{"compound": "delafossite PdCoO2", "space_group": "R-3m", "system": "at 5 GPa", "method": "DFT-HSE06", "calculated energy gap [eV]": 0.00, "experimental value": "PdCoO2 (delafossite, R-3m) at ambient pressure: band gap = 0 eV (metallic, no gap)"}
{"compound": "Sr-Ca-Pd-Ga compound SrCaPd2Ga2", "space_group": "P-3m1, #164", "system": "keeping the SrCaAu2Ga2 lattice", "method": "DFT-HSE06", "remark": "without LO-TO splitting", "highest optical phonon frequency at Γ [cm⁻¹]": 202}